How well do first-principles methods describe Fe3Al2Si4 (Cmcm)?

Volume: experiment: 12.81 Å³/atom (293 K, diffraction) | calculated: hybrid DFT (HSE06) 12 Å³/atom; optB88-vdW 12.56 Å³/atom; r²SCAN0 12.59 Å³/atom; DFT (PBEsol) 12.17 Å³/atom; MACE-MPA-0 (a learned potential that was trained on PBE), at its own relaxed structure and not DFT's 12.24 Å³/atom; HSEsol 11.79 Å³/atom; PBE+D3 12.1 Å³/atom; DFT (r2SCAN) 12.18 Å³/atom; DFT-LDA 11.88 Å³/atom; vdW-DF3-opt2 12.36 Å³/atom; DFT (PBE) 12.5 Å³/atom; rVV10 12.65 Å³/atom; LAK 12.57 Å³/atom; PBE0 12.12 Å³/atom